- Zr2Pd (Fmmm, no. 69): PBEsol+DMFT largest screened d-shell local moment in the paramagnetic phase 0.026 Bohr magnetons, largest instantaneous d-shell magnetic moment 0.795 Bohr magnetons, m*/m_band 1.010
- Pt2Rh3Au4 (Fmm2, no. 42): PBEsol bulk modulus 223 GPa
- ordered PbHgS1.5Se0.5 (R-3m, no. 166): LDA electronic density of states near the Fermi level (within about 0.2 eV) 0.118 states/eV per atom
- SrAg2Se2 (P-3m1): r2SCAN+D4 volume 24.5 Å^3/atom
- TaWSi2C4 (P3m1, no. 156): PBEsol formation energy from the elements 0.13 eV atom⁻¹
- CaMgZnAl (F-43m), at 1.5 GPa: r2SCAN (remark: without LO-TO splitting) highest optical phonon frequency at Γ 270 cm^-1
- HfMoGe (Pnma, no. 62), +3% biaxial strain in the (100) plane: HSE06 volume 17.6 Å^3/atom
- ZrNiSi (C2/m): r2SCAN+rVV10 volume 14.8 Å^3/atom
- SnS2 (tin(IV) sulfide) (Fd-3m, no. 227): PBEsol (remark: doubtful) static dielectric constant κ 13.7 [experiment: SnS2 (P-3m1): static permittivity = 17.8 (in the basal plane)]
- AlN (aluminium nitride) (R3m, no. 160), at 5 GPa: r2SCAN0 theoretical VBM–CBM gap 6.31 eV [experiment: AlN (hexagonal) at ambient pressure: band gap = 6.2 eV (300 K, direct)]
- HgSn2ZnS4 (C2/m): SevenNet-l3i5 (machine-learned potential) formation energy from the elements -0.33 eV atom⁻¹
- La2Cu2Sn (Cmmm): HSE06 (remark: without LO-TO splitting) highest optical phonon frequency at Γ 153 cm^-1